DFT results

We ran r2SCAN on NiCo3 (P6_3/mmc) and found that its max. atomic moment is 1.97 Bohr magnetons, its saturation magnetization is 1.67 T, its absolute value of the spin polarization at E_F is 56 % and its energy advantage of parallel spin alignment over the best alternative arrangement is 137 meV per magnetic atom.
We ran HSE06 on Ag3Cs3Sb2 (R-3m) and found that its total magnetic moment per atom is 0.0 μB per atom.
We ran r2SCAN on YTh2SiN5 (P-4c2) and found that its E_f is -1.8 eV/atom.
We ran r2SCAN on NiB (I4_1/amd) and found that its ρ is 7.30 g/cm^3, its decomposition energy (negative if stable) is 20 meV/atom, its E_coh per atom is 5.65 eV/atom and its N(E_F) is 0.62 per eV per atom. Measurements on NiB (CrB type, Cmcm) find a density of 7.13 g/cm³.
We ran PBEsol on Hg6Sm7Si2 (Cmmm) and found that its PBEsol band gap excluding f states (at the Hubbard-I valence) is 0.0 eV.
We ran DD-r2SCANH with spin-orbit coupling on CsAgCl2 (Cmcm) and found that its calculated E_gap is 5.3 eV. Experimentally, it has an optical gap of 4.17 eV (powder, UV-vis spectrum).
When Mn2Cd3Mg3Te8 (P2_1/m) is calculated with r2SCAN+rVV10, the E_f is -0.7 eV/atom.
When Li7B2 (P-6m2) is calculated with r2SCAN, the E_f is -0.1 eV/atom.
When NiClF (P3m1) is calculated with r2SCAN+U+rVV10, the volume per atom is 15 Å3/atom.
We ran r2SCAN+rVV10 on Mn7Cs2As4Te2 (Fmm2) and found that its volume per atom is 26 Å3/atom.
We ran PBE on Ba3I5Cl (C2/m) and found that its ρ is 3.93 g/cm^3, its decomposition energy (negative if stable) is 17 meV/atom and its E_coh per atom is 3.47 eV/atom.
When Pt4KSi4 (I4/m) is calculated with r2SCAN, the total magnetic moment per atom is 0.0 μB per atom.
When Mn2CaF6 (Pmn2_1) is calculated with r2SCAN+U, the volume per atom is 14 Å3/atom.
We ran r2SCAN on FeRe5B2 (Amm2) and found that its G is 156.2 GPa and its Young's modulus is 407 GPa.
We ran PBE on YB4 (P4/mbm) and found that its E_f is -0.6 eV/atom. In experiments on YB4 (P4/mbm), the formation enthalpy is -261.7 kJ/mol (UB4 type, 298 K, reaction calorimetry with Pt).
When Mn3CuKS4 (Cmme) is calculated with r2SCAN, the calculated E_gap is 1.4 eV.
When KFeTe2 (I-4m2) is calculated with r2SCAN+rVV10, the E_f is -0.5 eV/atom.
We ran r2SCAN on Pb2Pd (I4/mcm) and found that its total magnetic moment per atom is 0.0 μB per atom.
We ran r2SCAN+rVV10 on Hf(SO4)(TeO3) (P3) and found that its ρ is 4.91 g/cm^3 and its E_coh per atom is 5.30 eV/atom.
We ran r2SCAN on Li2Si2O5 (Ccc2) and found that its calculated minimum direct band gap is 6.06 eV.
When TlLiPo (R-3m) is calculated with r2SCAN+rVV10, the volume per atom is 32 Å3/atom.
When Cr5Li13O18 (P-1) is calculated with r2SCAN+U+rVV10, the calculated minimum direct band gap is 0.54 eV.
We ran r2SCAN+rVV10 on Mn2BaAs2 (I4/mmm) and found that its max. atomic moment is 3.90 Bohr magnetons, its saturation magnetization is 0.00 T and its energy advantage of parallel spin alignment over the best alternative arrangement is -451 meV per magnetic atom. In the lab, Mn2BaAs2 (I4/mmm) shows an ordered moment of 3.88 μB (tetragonal ThCr2Si2-type, for Mn, 10 K, neutron powder diffraction).
When HfSrO3 (R-3c) is calculated with r2SCAN, the clamped-ion permittivity ε_∞ computed with the r2SCAN functional is 4.08.
When NiU (Fd-3m) is calculated with r2SCAN, the compression modulus is 180 GPa.
We ran PBEsol+DMFT at 600 K on Fe2PbO4 (Ama2) (double counting: following, kelvin: 600) and found that its minimum of the magnetic-ion character at the VBM and at the CBM (DMFT, 0 if gapless or if the gap is set by a wide band) is 42 %.
When Ba9Dy4Ga2O18 (Fmmm) is calculated with HSE06, the volume per atom is 17 Å3/atom.
We ran r2SCAN on Pd2Cu2PbAg2O8 (Fmmm) and found that its volume per atom is 15 Å3/atom.
We ran r2SCAN+rVV10 on 3R-ZrCl2 and found that its vacuum potential step across an isolated monolayer is 0.00 eV.
When HfP2 (Pnma) is calculated with r2SCAN, the total magnetic moment per atom is 0.0 μB per atom.
When Co3Hf (Pm-3m) is calculated with a learned potential, on a structure that the potential relaxed and DFT didn't, the MLIP-relaxed volume (no DFT relaxation) is 12.86 Å3/atom, the ΔE_f with both energy and relaxation from an ML potential instead of DFT is -0.187 eV/atom and the ML-potential decomposition energy (negative if stable, structure relaxed by the potential and not by DFT) is 92 meV/atom.
When SnMnNaS4 (P2/m) is calculated with PBE, the total magnetic moment per atom is 0.5 μB per atom.